DFT results

r2SCAN meta-GGA gives FeTeS [P2/m, no. 10] an atomic volume of 17.9 Å³/atom.

DFT (PBEsol) predicts that YSc5N6 [P2/m, no. 10] has an avg. distance from Sc to its 6 NNs of 2.260 Å.

HSE06 hybrid DFT predicts that Sr2Sb2O2Se3 [C2/m, no. 12] has a computed energy gap of 1.17 eV. In the lab, Sr2Sb2O2Se3 (P21/c) shows a band gap of 1.72 eV (powder, diffuse reflectance).

SG4 predicts that a thin film exposing the (10-10) face of MgCu3Zn2 (about 11 Å thick, with platinum in place of the outermost copper) has a mean density of states in a window of roughly ±0.2 eV centred on EF of 0.331 states/eV per atom.

r2SCAN-L gives a neutral O vacancy (next to 2 Fe) in Pb2FeNbO6 [Amm2] (30-atom cell) (remark: not the ground state) a mean density of states in a window of roughly ±0.4 eV centred on EF of 0.226 states/eV per atom, a DOS spin polarization near EF of -59.81 %, a total spin magnetic moment of the cell of 11.01 μB and a largest on-site spin moment of 3.597 μB.

DFT (PBEsol) gives dicobalt carbide (Co2C) [Pnnm, no. 58] a mean density of states in a window of roughly ±0.4 eV centred on EF of 1.028 states/eV per atom, a polycrystalline shear modulus in the Voigt-Reuss-Hill approximation of 119.1 GPa, a polycrystalline Young's modulus (Hill) of 314.2 GPa, a VRH Poisson's ratio of 0.319, a longitudinal wave velocity of the polycrystalline aggregate of 7.396 km s⁻¹ and a transverse elastic wave velocity in the polycrystal of 3.815 km s⁻¹.

rev-vdW-DF2 predicts that Sr on the Ca site in Ca2PdAl3 [P6_3/mmc, no. 194] (1-in-12 replacement) (remark: doubtful: it includes the strain energy of another functional's geometry) has a substitutional energy of 0.48 eV.

DFT (PBEsol) predicts that Be2Zn2Te3S [Cm, no. 8] has an avg. distance from Te to its 4 NNs of 2.530 Å and an avg. distance from S to its 4 NNs of 2.279 Å.

r2SCAN meta-GGA gives CaYNi4Si4 [Cmmm, no. 65] a mean density of states in a window of roughly ±0.4 eV centred on EF of 0.596 states/eV per atom.

HISS predicts that Au5Ag2In3 [C2/c] has a mean density of states in a window of roughly ±0.4 eV centred on EF of 0.240 states/eV per atom.

r2SCAN+D3(BJ) gives a nanosheet of scandium tantalate (ScTaO4) [P2/m, no. 10] (1-layer slab) an electron affinity (EA) of 4.27 eV.

N12 gives a neutral N interstitial in Hf5Cu3 [P4/mmm] (32-atom cell) a mean density of states in a window of roughly ±0.4 eV centred on EF of 0.785 states/eV per atom.

optB88-vdW predicts that the Ir3Zn2 (10-11) surface [R-3m, no. 166] (film 9.4 angstroms in thickness) has a computed energy gap of 0.00 eV.

DFT (PBEsol) gives MgYPd4Sn2 [C2/m] an atomic volume of 17.7 Å³/atom.

r2SCAN meta-GGA gives P on the As site in Ti4AuAsN2 [P-6m2, no. 187] (1-in-4 replacement) a mean density of states in a window of roughly ±0.4 eV centred on EF of 0.459 states/eV per atom.

PET-OMAD-S (machine-learned potential) gives a neutral Mo vacancy (next to 7 Nb and 1 Ti) in TiNb5Mo6 [Immm] (24-atom cell, from the pure elements) a defect formation enthalpy ΔHf of 2.55 eV.